Ag2TaNbS4 (P3m1) was studied in r²SCAN+rVV10, where its cell volume per atom equals 17.9 Å^3/atom.
Within r2SCAN, Ti3SbH2 (P42/mmc) is found to have a mass density of 5.94 g/cm^3, a cohesion energy of 4.09 eV per atom and a Fermi-level density of states of 0.59 per eV per atom.
Within r²SCAN+rVV10, K2AgBiCl6 (Fm-3m) is found to have a magnetic moment per atom of 0.00 Bohr magnetons per atom.
YbVO4 (Cmcm) was studied in the Hubbard-I limit (on PBEsol, with multiplets scaled to measurement), where its Ln valence from DFT+Hubbard-I equals 3 and its energy to transfer an electron from the filled bands into the 4f shell equals 4.2 eV.